First-principles data

compound, symmetry, system, functional, remark, result, experimental value
η-Sn₄Au, No. 68, "(001) face, 13.1 Å slab", DFT-PBE, -, electron work function 4.2 eV, -
rhombohedral Hf₃N₂, No. 160, "(112̄0) face, 8.0 Å slab", DFT-PBE, -, surface energy per unit area 2.2 J/m2, -
Bi₃SbTe₆, -, freestanding sheet, PBEsol+D3(BJ), -, IP 5.3 eV, -
orthorhombic HfGeO₄, No. 65, "(100) face, 13.1 Å slab", HSE06@PBE, -, calculated direct band gap 2.934 eV, -
monoclinic Zr₃Hf₃N₄O₆, No. 8, "substitutional vanadium impurity at the hafnium site (site 3 of 3), 16.7% V-doped", DFT (LDA), -, calculated HOMO-LUMO energy gap ΔE_HL 0.029 eV, -
ZnSnO3, C2/m, "(100) surface, 10.4 Å film", DFT-PBE, -, IP 6.7 eV, -
AlSb, -, "(110) face, 8.8 Å slab", HSE06@PBE, -, IP 5.2 eV, ionisation energy 5.22 eV ((110) face)
hexagonal PbAlZr₄, No. 187, "substitutional scandium impurity at the zirconium site (next to 2 Al, 3 Pb and 6 Zr), on 1 of 24 sublattice sites", DFT-PBE, -, N(E) within ~0.4 eV of E_F 0.781 states/eV per atom, -
monoclinic Mo₃NbS₃Se₅, No. 6, -, DFT (LDA), -, formation enthalpy -0.9 eV/atom, -
Ta2Nb2AsP3, C2, "Se substituting for As, 1 in 4", DFT-PBEsol, doubtful, ΔE_sub 0.0 eV, -
SnSb, P4/mmm, "(100) surface, 9.3 Å film", DFT (LDA), -, electron work function 4.4 eV, -
monoclinic Ti₂FeS₄, No. 12, -, SevenNet-0 (machine-learned potential), -, formation enthalpy -1.2 eV/atom, -
tetragonal TaRbCs₂O₈, No. 121, "substitutional arsenic impurity at the oxygen site (7-fold site), on 1 of 16 sublattice sites", DFT (LDA), -, total spin moment per cell 1 Bohr magnetons, -
rhombohedral Ga₂In₂P₃As, No. 160, "neutral indium vacancy (next to 4 P), simulation box of 32 atoms", DFT-PBEsol, -, mean outward relaxation of the nearest neighbours around the defect -0.272 Å; largest host-atom relaxation distance 0.303 Å, -
monoclinic CoFeB₂, No. 11, "(010) face, 4.5 Å slab", PET-OMat-S (machine-learned potential), -, surface energy per unit area 3.1 J/m2, -
WNbS2Se2, P3m1, "Bi substituting for Nb, 1 in 4", vdW-DF-cx, doubtful: it includes the strain energy of another functional's geometry, ΔE_sub 4.8 eV, -